Computed values

Q: What does DFT (PBE) give for ordered Na0.5Li0.5BiO3 (R3, no. 146)?
A: The mean atomic volume is 14.6 Å³ per atom.

Task: estimate the PBE+D3(BJ) result for BaGeAs2 (P3m1, no. 156).
Answer: mean Fermi velocity ⟨vF⟩ 2.255 10⁵ m/s

Task: estimate the vdW-DF-C09 result for AlCoMnSi (F-43m, no. 216).
Answer: mean Fermi velocity ⟨vF⟩ 3.082 10⁵ m/s, Hill-averaged shear modulus GH 120.4 GPa, VRH-averaged elastic modulus E 304.4 GPa, single-crystal elastic constant C11 351.4 GPa, single-crystal elastic constant C12 147.8 GPa and single-crystal elastic constant C44 134.6 GPa

Q: What does DFT (PBE) give for Ti3N2O3 (Cm, no. 8) ((010) biaxial strain, ε∥ = +1%, ε⊥ = 0)?
A: The direction-averaged hole mass mh (harmonic mean) is 1.048 m_e, the energy difference ΔE with respect to the unstrained lattice is 2.474 meV per atom and the half-trace of the in-plane stress tensor (compression negative) is 3.695 GPa.

Task: estimate the DFT (PBEsol) result for NiPdCoFe (Pmmm, no. 47) (uniaxially strained by -3% along [100], zero transverse strain) (remark: doubtful).
Answer: energy difference ΔE with respect to the unstrained lattice 9.731 meV per atom

Q: What does DFT (LDA) give for In4NPAs2 (Cm, no. 8) ((001) biaxial strain, ε = +2.4%)?
A: The mean atomic volume is 24.1 Å³ per atom.

Task: estimate the PBE+D3(BJ) result for yttrium monochloride (YCl) (R-3m, no. 166).
Answer: mean atomic volume 27.4 Å³ per atom

Q: What does PET-OMat-S+D3(BJ) (machine-learned potential) give for ordered W0.5Mo0.5S1.5Se0.5 (P3m1, no. 156) ((0001) biaxial strain, ε = +1.2%)?
A: The energy difference ΔE with respect to the unstrained lattice is 4.018 meV per atom and the half-trace of the in-plane stress tensor (compression negative) is 2.910 GPa.

Task: estimate the SevenNet-l3i5 (machine-learned potential) result for ordered CoGe0.4Si0.6 (P4/mmm, no. 123).
Answer: single-crystal elastic constant C11 211.0 GPa, single-crystal elastic constant C12 163.5 GPa, single-crystal elastic constant C13 188.0 GPa, single-crystal elastic constant C33 204.2 GPa and single-crystal elastic constant C44 -37.46 GPa

Q: What does SevenNet-l3i5 (machine-learned potential) give for AgLi3 (P63/mmc, no. 194)?
A: The E_form is -0.16 eV per atom.

Q: What does DFT (PBEsol) give for MnFe5Co (Cm)?
A: The magnetic moment per atom is 2.11 μB/atom.

Task: estimate the PET-MAD-S 1.6 (machine-learned potential) result for Ge5SiN8 (I-4) (-2.4% biaxial strain in the (001) plane).
Answer: energy difference ΔE with respect to the unstrained lattice 11.05 meV per atom and half-trace of the in-plane stress tensor (compression negative) -6.684 GPa

Q: What does HSE03 give for ordered LiCl0.8Br0.2 (I4/mmm, no. 139) (at a pressure of 4 GPa)?
A: The calculated electronic band gap is 7.23 eV.

Task: estimate the DFT (PBE) result for Ru2GeO (P-6m2, no. 187).
Answer: density of states within about 0.2 eV of the Fermi energy 1.045 states/eV per atom

Task: estimate the LAK result for WTiO5 (Pmc21, no. 26) (remark: doubtful).
Answer: direction-averaged hole mass mh (harmonic mean) 3.930 m_e

Q: What does DFT (r2SCAN) give for InLaSb (I41md, no. 109) (at a pressure of 1 GPa)?
A: The density of states within about 0.2 eV of the Fermi energy is 0.362 states/eV per atom.

Q: What does HSE06@PBE give for PbSi5N8 (Pm, no. 6)?
A: The calculated electronic band gap is 2.90 eV.

Task: estimate the GFN1-xTB (tight binding) result for ordered Sn0.25Si0.75 (P-4m2, no. 115).
Answer: mean atomic volume 24.1 Å³ per atom

Q: What does DFT (PBEsol) give for CLYC (caesium lithium yttrium chloride)?
A: The CBM effective mass is 1.50 m_e.

Task: estimate the RPBE result for NbHfC2 (Fmmm, no. 69) (remark: doubtful: it includes the strain energy of another functional's geometry).
Answer: E − E(Pmmn ordering) -2.592 meV per atom

Q: What does PBE+SOC give for In2Cu (P-3m1, no. 164)?
A: The density of states within about 0.2 eV of the Fermi energy is 0.329 states/eV per atom and the mean Fermi velocity ⟨vF⟩ is 11.10 10⁵ m/s.

Task: estimate the DFT (PBE) result for cubic antiperovskite Ca3SbN (uniaxial strain ∥ [110]: +2%) (remark: without LO-TO splitting).
Answer: highest optical phonon frequency at Γ 328 cm^-1

Q: What does PBE+U give for Rb2Ag4Mn2O5 (P21/c)?
A: The mean atomic volume is 17.7 Å³ per atom.

Task: estimate the GFN1-xTB (tight binding) result for ordered Ge0.75Si0.25 (P-4m2, no. 115).
Answer: incompressibility 73 GPa

In experiments on Cu (Fm-3m), the volume is 11.81 Å³/atom (diffraction).
Task: estimate the revTPSS result for face-centered cubic copper.
Answer: mean atomic volume 11.3 Å³ per atom

Experiment gives CdAu (Pm-3m) a volume of 18.30 Å³/atom (diffraction).
Q: What does DFT (PBEsol) give for beta-CdAu?
A: The mean atomic volume is 18.3 Å³ per atom.

Q: What does DFT (PBEsol) give for BiCuSeTe (R3m, no. 160) (remark: doubtful: the gap is so narrow that the bands may be inverted)?
A: The CBM effective mass is 0.37 m_e.

Task: estimate the SevenNet-0 (machine-learned potential) result for RuTiBa2O6 (Pmm2, no. 25) (shear strain of +1.5% between the [010] and [100] directions).
Answer: energy difference ΔE with respect to the unstrained lattice 0.777 meV per atom and tangential stress 1.253 GPa

Q: What does vdW-DF-cx give for ordered Mg0.375Cd0.375Zn0.25S (C2/m, no. 12) (at a pressure of 6 GPa) (remark: doubtful)?
A: The CBM effective mass is 0.27 m_e.

Q: What does PW91 give for titanium orthosilicate (TiSiO4) (R-3m, no. 166) (in the GeSiO4 lattice)?
A: The calculated direct band gap is 3.772 eV.

Task: estimate the DFT (LDA) result for Mg3Ga2O5Cl2 (I4/mmm).
Answer: direction-averaged hole mass mh (harmonic mean) 1.264 m_e

Q: What does PET-MAD-S 1.6 (machine-learned potential) give for PbTi2SrO6 (P4/mmm, no. 123) (at a pressure of 2 GPa)?
A: The mean atomic volume is 11.9 Å³ per atom.